crystal; space group; method; volume [Å³ per atom]; experiment
terbium triformate; R3m; r²SCAN; 9; -
La3Ce2UN6; C2/m; r²SCAN; 17; -
Mn3Au4; I4/mmm; r²SCAN; 17; -
Ca3Ru2Ge7; Cmmm; r²SCAN; 20; -
Na2TlAgBr6; R3; r²SCAN+rVV10; 29; -
KPuBr6; R-3; r²SCAN+rVV10; 36; -
C16H15ClN2O6; P-1; r²SCAN+rVV10; 10; -
La5SbTe5; C2/m; r²SCAN+rVV10; 37; -
Na2Tl2B10O17; C2/c; r²SCAN; 12; volume 11.89 Å³/atom (diffraction)
CePa4N5; R-3m; r²SCAN; 15; -
Cs2LiAsS4; Fddd; r²SCAN+rVV10; 30; -
HfZr2NiPd3As4; Pm; r²SCAN; 18; -
Cm2Ge2O7; P1; r²SCAN; 14; -
Pb2AcUS6; R3; r²SCAN+rVV10; 29; -
Zr2V4Ga3C3; C2/c; r²SCAN; 13; -
Na2TcO4; Fd-3m; r²SCAN; 13; -
C12H8Cl2N2O2Os; Pc; r²SCAN+rVV10; 12; -
Na2CaVO(PO4)2; Pnma; r²SCAN+U; 12; volume 11.56 Å³/atom (diffraction)
Zr2VS4; C2/m; r²SCAN; 19; -
TlAgCa2Cl6; R3; r²SCAN+rVV10; 27; -
FeGe2; P42/mnm; r²SCAN; 17; -
C16H12Br2N4Zn; P-1; r²SCAN+rVV10; 11; -
TaFeNiIr; Pmmm; r²SCAN; 13; -
Na3Li3Cr2F12; Ia-3d; r²SCAN+U; 11; volume 11.71 Å³/atom (diffraction)
NaPdF6; R-3; r²SCAN; 14; -
Mg2AgAu4Zn; P4/mmm; r²SCAN; 17; -
MoMnFeAl; F-43m; r²SCAN; 13; -
Nb2WSe2S4; Cm; r²SCAN+rVV10; 20; -
V6Mo5Al; Immm; r²SCAN; 14; -
TiVAg; I4/mmm; r²SCAN; 17; -
LaNi2SnSb; P4/nmm; r²SCAN; 20; -
La2RhPdP2; P-6m2; r²SCAN; 21; -